Computed values

In experiments on CaO5Te2 (phase not stated), the static permittivity is 19.3 (ceramic, at 10 GHz). When CaO<sub>5</sub>Te<sub>2</sub> (space group P2<sub>1</sub>/c, No. 14) is calculated with r2SCAN+D4, the total (electronic + ionic) dielectric constant is 12.5.
We ran AM05 on cubic Cs<sub>2</sub>F<sub>6</sub>KMn and found that its volume is 18.9 Å3/atom.
As measured, RhSc (Pm-3m) has a = 3.206 Å (experimental lattice constant quoted from earlier work). We ran revTPSS on B2 RhSc (space group Pm-3m, No. 221) and found that its lattice parameter a is 3.196 Å.
When B<sub>3</sub>Ca<sub>4</sub>O<sub>10</sub>Pr (space group Cm, No. 8) is calculated with GGA-PBEsol (remark: of the electrons alone, at long wavelengths), the refractive index n is 1.81 and the linear birefringence is 0.0384.
We ran HSE06 hybrid DFT on Ba<sub>3</sub>Cr<sub>2</sub>O<sub>8</sub> (space group R-3m, No. 166) and found that its calculated band-gap energy is 2.19 eV.
When EuMnO3 (Pnma) is measured, the volume is 11.67 Å³/atom (diffraction). We ran optB88-vdW on orthorhombic EuMnO<sub>3</sub> and found that its volume is 11.2 Å3/atom.
We ran LAK on Al<sub>3</sub>Pt<sub>2</sub> (space group P-3m1, No. 164) and found that its volume is 16.2 Å3/atom.
In the lab, AlN (P63mc) shows a refractive index of 2.15 (at 413.3 nm). We ran PBE0 on 2H-AlN (remark: of the electrons alone, at long wavelengths) and found that its refractive index n is 2.03 and its linear birefringence is 0.0434.
We ran PBE0 on GeLi<sub>2</sub>O<sub>3</sub> (space group Cmc2<sub>1</sub>, No. 36) (remark: the highest of several in any direction) and found that its wavenumber of the LO mode at the zone centre is 913 1/cm.
Experiment gives USi3 (Pm-3m) a formation enthalpy of -130.6 kJ/mol, or -0.3384 eV/atom (298 K). We ran vdW-DF-cx on USi3 (space group Pm-3m) and found that its ΔE<sub>f</sub> is -0.41 eV atom⁻¹.
We ran revTPSS on LaTe<sub>3</sub> (space group Cmcm, No. 63) and found that its volume is 32.0 Å3/atom.
When Sb2Se3 (Pnma) is measured, the electronic permittivity is 13.7 (Sb2S3 type, single crystal, in the basal plane, 300 K, infrared reflectivity). When orthorhombic Sb2Se3 (space group Pnma) is calculated with r2SCAN meta-GGA, the electronic dielectric constant is 13.0.
Experiment gives FNa (Fm-3m) a zone-centre LO phonon of 418 cm⁻¹ (cubic). We ran revPBE on rock-salt FNa and found that its frequency of the highest optical mode at Γ with LO–TO splitting is 373 1/cm and its wavenumber of the LO mode at the zone centre is 373 1/cm.
When scheelite-type GeHfO<sub>4</sub> is calculated with LAK, the elastic stiffness constant C<sub>33</sub> is 327 GPa, the elastic stiffness constant C<sub>44</sub> is 78.3 GPa and the elastic stiffness constant C<sub>66</sub> is 119 GPa.
As measured, AuTm (Pm-3m) has a volume of 21.80 Å³/atom (diffraction). When CsCl-type AuTm is calculated with SCAN, the volume is 21.2 Å3/atom.
Measurements on AgBiBr6Cs2 (Fm-3m) find a smallest direct gap of 2.5 eV (film, optical absorption). We ran HSE06 hybrid DFT on cubic AgBiBr<sub>6</sub>Cs<sub>2</sub> (lattice parameters and atomic positions from r2SCAN+rVV10) and found that its calculated smallest valence-to-conduction band separation at the same k-point is 3.20 eV.
We ran BLYP on YCrO4 (space group I41/amd) and found that its magnetization M is 0.17 Bohr magnetons per atom.
Measurements on AgI (F-43m) find a volume of 34.31 Å³/atom (diffraction). We ran HSE06+D3 on zinc-blende AgI and found that its volume is 33.8 Å3/atom.
When beta-Br<sub>8</sub>Nb<sub>3</sub> is calculated with RPBE (remark: it relaxed far from the starting structure), the frequency of the highest optical mode at Γ with LO–TO splitting is 287 1/cm.
When NaGe3P3 (space group Pmc21) is calculated with OFR2, the calculated smallest valence-to-conduction band separation at the same k-point is 1.54 eV.
As measured, NiO6Ta2 (P42/mnm) has a volume of 11.33 Å³/atom (diffraction). When trirutile NiO<sub>6</sub>Ta<sub>2</sub> is calculated with revPBE, the volume is 11.8 Å3/atom.
In the lab, SeZn (F-43m) shows a bulk modulus of 62 GPa (zincblende, ultrasonic). We ran HSE06 hybrid DFT on zinc-blende SeZn and found that its bulk modulus B<sub>0</sub> is 62 GPa.
We ran CAM-B3LYP on CsS<sub>2</sub>Sb (space group P2<sub>1</sub>/c, No. 14) (lattice parameters and atomic positions from r2SCAN+rVV10) and found that its calculated smallest valence-to-conduction band separation at the same k-point is 5.40 eV.
In experiments on P2Ru (Pnnm), the band gap is 1.0 eV (powder, 300 K, handbook value). When marcasite-type P<sub>2</sub>Ru (using the r²SCAN-relaxed structure) is calculated with QSGW with the vertex, the calculated band-gap energy is 0.87 eV.
When TiBe12 (space group I4/mmm) is calculated with revPBE+D3, the volume is 7.8 Å3/atom.
In experiments on Si (Fd-3m), the highest zone-centre phonon is 520 cm⁻¹ (diamond cubic, single crystal, micro-Raman). When c-Si is calculated with r2SCAN+D4 (remark: without LO-TO splitting), the highest phonon wavenumber at q = 0 (without LO–TO splitting) is 523 1/cm.
We ran optB88-vdW on eitelite C<sub>2</sub>MgNa<sub>2</sub>O<sub>6</sub> and found that its ΔE<sub>f</sub> is -2.06 eV atom⁻¹.
Experimentally, HgTe (F-43m) has a formation enthalpy of -32.2 kJ/mol (cubic, 298 K). We ran rVV10 on HgTe (space group F-43m, No. 216) and found that its ΔE<sub>f</sub> is -0.06 eV atom⁻¹.
We ran revPBE on BiClCu<sub>3</sub>O<sub>8</sub>Se<sub>2</sub> francisite (remark: in its own antiferromagnetic order) and found that its magnetization M is 0.00 Bohr magnetons per atom.
When double perovskite NbO<sub>6</sub>Sr<sub>2</sub>Yb is calculated with r2SCAN+D4, the ΔE<sub>f</sub> is -3.34 eV atom⁻¹.
As measured, Te3Tl2 (C2/c) has a formation enthalpy of -90.2 kJ/mol (at 298 K, by electromotive force measurements). We ran r2SCAN-L on Te<sub>3</sub>Tl<sub>2</sub> (space group Cc, No. 9) and found that its ΔE<sub>f</sub> is -0.22 eV atom⁻¹.
When tugarinovite (MoO<sub>2</sub>) is calculated with vdW-DF2, the spin moment at the Mo site is 0.00 μ_B.